First-principles data

Calculations on Ba2TiSnO6 in Fm-3m with r2SCAN0 yield a calculated bandgap energy of 5.2 eV. Calculations on wolframite-type ScTaO4 in P2/c with HSEsol yield a calculated bandgap energy of 5.7 eV. Calculations on a (110)-oriented cubic ZnS surface (7.7 Å thin film) with PBEsol+D3 yield a calculated bandgap energy of 2.8 eV. When bulk ZnS (sphalerite, F-43m) is measured, the band gap is 3.6 eV (at Γ). Calculations on Hg2Zn3S3Se2 in Cm with DFT (PBEsol) yield a calculated bandgap energy of 0.0 eV. Calculations on the (10-10) surface of wurtzite InN in P63mc (12.3 Å film) with DFT (PBEsol) yield a calculated bandgap energy of 0.2 eV. In experiments on bulk InN (P63mc), the band gap is 0.7 eV (300 K, direct). Calculations on a two-dimensional crystal of WSTe in R3m (1 ML) with HSE06 hybrid DFT yield a calculated bandgap energy of 1.8 eV. Calculations on a (110)-oriented OsZr surface in Pm-3m (13.9 Å thin film) with DFT-LDA yield a calculated bandgap energy of 0.0 eV. Experimentally, bulk OsZr (Pm-3m) has a band gap of 0 eV (a metal, no gap). With HSE06 hybrid DFT, we obtain for a (110)-oriented zinc blende SiGe surface (5.9-Å-thick slab passivated with hydrogen) a calculated bandgap energy of 2.2 eV. Experiment gives Si0.5Ge0.5 (alloy, amorphous) an optical gap of 1.45 eV (film, hydrogenated a-Si,Ge:H, about 50 at.% Ge, glow discharge, Tauc plot). Calculations on SnNiAg2 in Pmn21 with r2SCAN meta-GGA yield a calculated bandgap energy of 0.0 eV. Calculations on the (101) surface of theta-Al2Cu in I4/mcm (5.6 Å film) with PBE+D4 yield a calculated bandgap energy of 0.0 eV. As measured, bulk Al2Cu (Al2Cu type, I4/mcm) has a band gap of 0 eV (a metal, no gap). Calculations on a sheet of Sn2GeSe6 in C2/m (1 layer) with DFT-LDA yield a calculated bandgap energy of 0.3 eV. Calculations on Ga3AlP4 in P-43m with GW (G0W0 from PBE) yield a calculated bandgap energy of 2.1 eV. With PBE0@PBE, we obtain for a (100)-oriented matlockite-type SrFBr surface in P4/nmm (4.2 Å thin film) a calculated bandgap energy of 6.6 eV. With GW (G0W0 from PBE), we obtain for AlInAs2 in Cm a calculated bandgap energy of 1.3 eV. With DFT (PBE), we obtain for Cd2Be2S3Te in P3m1 a calculated bandgap energy of 0.0 eV. Calculations on a (11-20)-oriented Ga2CaP2 surface in P63/mmc (3.9 Å thin film) with PBE+D3 yield a calculated bandgap energy of 0.7 eV. With LAK, we obtain for GeSi2N4 in P21/m a calculated bandgap energy of 4.4 eV. Calculations on orthorhombic ZrCaO3 in Pnma with DFT (PBE) yield a calculated bandgap energy of 4.0 eV. With PBEsol+D3(BJ), we obtain for a (100)-oriented ZnLiKS2 surface in I-4m2 (3.9 Å thin film) a calculated bandgap energy of 2.6 eV. Calculations on a (100)-oriented tetragonal Fe2BaAs2 surface in I4/mmm (9.8 Å thin film) with DFT (PBEsol) (remark: doubtful) yield a calculated bandgap energy of 0.0 eV. In experiments on bulk Fe2BaAs2 (phase not stated), the band gap is 0 eV (a metal, no gap). Calculations on a film, in (11-20) orientation, of CuCo (thickness ~7 Å, Al replacing the outermost Co atoms) with DFT (PBEsol) yield a calculated bandgap energy of 0.0 eV. With DFT (PBEsol), we obtain for Nb4VTaN6 in P-62m a calculated bandgap energy of 0.0 eV. With DFT (PBE), we obtain for a (100)-oriented GeSi2C2Sn surface in I-4m2 (7.0 Å thin film) a calculated bandgap energy of 0.0 eV. Calculations on wurtzite CdTe in P63mc with HSE06 hybrid DFT yield a calculated bandgap energy of 1.4 eV. As measured, CdTe (P63mc) has a band gap of 1.47 eV (film, UV-Vis absorption). With DFT (PBEsol), we obtain for the (010) surface of HfZrO4 in Pmmn (5.4 Å film) a calculated bandgap energy of 2.6 eV. Calculations on Ta2SrBa3O9 in P-3m1 with mBJ yield a calculated bandgap energy of 4.6 eV. With DFT (PBE), we obtain for Nb2LiNaO6 in R3 a calculated bandgap energy of 4.0 eV. Calculations on a (001)-oriented Bi2Ca surface in Cmcm (6.8 Å thin film) with optB88-vdW yield a calculated bandgap energy of 0.0 eV. In the lab, bulk Bi2Ca (Cmcm) shows a band gap of 0 eV (a metal, no gap). Calculations on a (11-20)-oriented Cd2AsCl surface in P3m1 (4.5 Å thin film) with r2SCAN meta-GGA yield a calculated bandgap energy of 2.1 eV. Calculations on GaInN2 in Pm with HSE06@PBE yield a calculated bandgap energy of 1.2 eV. As measured, In0.5Ga0.5N (alloy, wurtzite, P63mc) has a band gap of 1.75 eV (film, 295 K, optical absorption). With HSE06 hybrid DFT, we obtain for SeS2 in C2 a calculated bandgap energy of 2.2 eV. With HSEsol, we obtain for baddeleyite-type TaNO a calculated bandgap energy of 3.0 eV. Measurements on TaNO (P21/c) find a band gap of 2.4 eV (powder, metal-loaded photocatalyst).